## La3Y3TaNbO14 [P1], +1.6% biaxial strain in the (001) plane, other dimensions held
SevenNet-0 (machine-learned potential) results
E<sub>strain</sub>: 5.481 meV/atom
average in-plane stress (σ<sub>xx</sub> + σ<sub>yy</sub>)/2 (tensile > 0): 3.681 GPa

## Cu<sub>2</sub>NF [P-4m2, tetragonal], (001) in-plane biaxial strain of -2.4%
DFT (PBE) results
volume: 12 Å³ per atom

## zinc-blende GaSb [F-43m]
PET-OMAD-S+D3(BJ) (machine-learned potential) results
volume: 27 Å³ per atom

## Sc4Al3N7 [C2/m]
r2SCAN meta-GGA results
effective mass of electrons: 0.38 m0

## Ge5Si3 [P3m1], +1.6% uniaxial strain along [1-100]
PBE0 results
calculated E<sub>gap</sub>: 1.5 eV

## SiO2 [Imma]
r2SCAN meta-GGA results
remark: without LO-TO splitting
ω<sub>max</sub>(Γ): 1260 cm⁻¹
measured: SiO2 (rutile (stishovite), P42/mnm): highest zone-centre phonon = 967 cm⁻¹ (Raman scattering)

## SrAgNiAs<sub>2</sub> (strontium silver nickel arsenide) [I-4m2, tetragonal], (001) biaxial strain, ε<sub>∥</sub> = +2%, ε<sub>⊥</sub> = 0
MACE-MPA-0 (machine-learned potential) results
remark: without LO-TO splitting
ω<sub>max</sub>(Γ): 172 cm⁻¹

## ZrHf<sub>3</sub>Si<sub>4</sub> (zirconium hafnium silicide) [Pm, monoclinic]
DFT (PBE) results
DOS within ~0.2 eV of E<sub>F</sub>: 0.231 states/eV per atom

## Zr<sub>4</sub>As<sub>5</sub>P<sub>3</sub> [Pm, monoclinic]
PET-OMat-S (machine-learned potential) results
volume: 18 Å³ per atom

## NbWCo<sub>4</sub> intermetallic [P-6m2, hexagonal]
DFT (PBEsol) results
formation energy from the elements: -0.1 eV per atom

## Zn6SeS2Te3 [P31m], +0.8% biaxial strain in the (0001) plane
PET-OMat-S (machine-learned potential) results
remark: without LO-TO splitting
ω<sub>max</sub>(Γ): 276 cm⁻¹

## MgCd2ZnS4 [P3m1]
HSE06@PBE results
calculated lowest direct band-gap energy E<sub>dir</sub>: 2.473 eV

## Sr<sub>2</sub>CuNi<sub>2</sub>O<sub>5</sub> (strontium copper nickel oxide) [Cmmm, orthorhombic]
PBE+U results
volume: 13 Å³ per atom

## Fe8Co5Pd3 [Cmm2]
EAM (force field) results
remark: doubtful: it relaxed to a cell whose proportions differ from the given one's by over 8%
volume: 12 Å³ per atom

## CrLiAsBr [P3m1, trigonal]
revPBE results
net spin moment: 0.8 μ_B/atom

## Ti2CdN2 [P4mm], at 10 GPa
MACE-MPA-0 (machine-learned potential) results
volume: 16 Å³ per atom

## ScGaAl<sub>2</sub>O<sub>6</sub> (scandium gallium aluminum oxide) [R3, rhombohedral]
DFT (PBEsol) results
formation energy from the elements: -2.9 eV per atom

## AlInNSb [R3m, rhombohedral]
PET-MAD-S 1.6 (machine-learned potential) results
formation energy from the elements: -0.1 eV per atom

## AgAlPt₃O₈ [R3m], (0001) plane strained biaxially by +2%
HSE06@PBE results
calculated lowest direct band-gap energy E<sub>dir</sub>: 2.837 eV

## half-Heusler NiTiSi
MACE-MPA-0+D3(BJ) (machine-learned potential) results
remark: without LO-TO splitting
ω<sub>max</sub>(Γ): 336 cm⁻¹

## GeBi<sub>2</sub>S<sub>2</sub>Te<sub>2</sub>, atomically thin sheet, uniaxially strained in-plane by +0.8%, normal to a shortest lattice vector
r2SCAN meta-GGA results
remark: doubtful
ionisation energy: 5.8 eV

## Co5Pd3 [Pm], +1% biaxial strain in the (100) plane
DFT (PBEsol) results
DOS within ~0.2 eV of E<sub>F</sub>: 0.906 states/eV per atom
electron spin polarization in an energy window around E<sub>F</sub>: -63.76 %
highest spin moment of any atom: 1.831 μ_B
E<sub>strain</sub>: 2.818 meV/atom
average in-plane stress (σ<sub>xx</sub> + σ<sub>yy</sub>)/2 (tensile > 0): 3.612 GPa

## Co<sub>3</sub>Pd<sub>5</sub>Ni<sub>2</sub> intermetallic [P3m1, trigonal], under an applied pressure of 5 GPa
DFT (PBE) results
DOS within ~0.2 eV of E<sub>F</sub>: 1.319 states/eV per atom
electron spin polarization in an energy window around E<sub>F</sub>: -67.28 %
highest spin moment of any atom: 1.994 μ_B

## Ge<sub>3</sub>C [C2/m, monoclinic]
PET-MAD-S 1.6 (machine-learned potential) results
bulk modulus B: 68 GPa

## lead titanate (PbTiO<sub>3</sub>) [Pm-3m, cubic], constrained to the PbZrO<sub>3</sub> lattice
TASK results
remark: doubtful
effective mass of electrons: 0.92 m0

## Sr<sub>2</sub>ZrPbO<sub>6</sub> (strontium zirconium lead oxide) [P4/mmm, tetragonal], constrained to the Sr<sub>2</sub>TiPbO<sub>6</sub> lattice
DFT (PBEsol) results
calculated lowest direct band-gap energy E<sub>dir</sub>: 1.666 eV

## LaTiPt<sub>2</sub> intermetallic [Fm-3m, cubic]
DFT (PBEsol) results
remark: not the ground state
formation energy from the elements: -0.6 eV per atom

## wurtzite magnesium selenide [P6<sub>3</sub>mc, hexagonal]
DFT (PBEsol) results
remark: without LO-TO splitting
ω<sub>max</sub>(Γ): 289 cm⁻¹

## GaAl<sub>2</sub>InSc<sub>4</sub>N<sub>8</sub> [P2/m, monoclinic], ε = +2% along [010], all other strain components zero
PET-MAD-S 1.6+D3(BJ) (machine-learned potential) results
E<sub>strain</sub>: 5.454 meV/atom
stress along the uniaxial loading direction (positive for tension): 8.342 GPa

## PtNi<sub>3</sub>Al<sub>4</sub> intermetallic [Pm, monoclinic]
r2SCAN+rVV10 results
formation energy from the elements: -0.7 eV per atom

## TaWAl intermetallic [P-6m2, hexagonal]
DFT (PBE) results
remark: without LO-TO splitting
ω<sub>max</sub>(Γ): 253 cm⁻¹

## Mn<sub>6</sub>InGaC<sub>2</sub> (manganese indium gallium carbide) [P4/mmm, tetragonal]
DFT (PBE) results
a: 3.861 Å
c: 7.860 Å
mass density: 7.627 g/cm^3
mean nearest-neighbour distance: 2.092 Å
shortest Mn–neighbor distance in the first coordination shell: 1.935 Å
largest Mn–ligand distance in the first coordination shell: 1.987 Å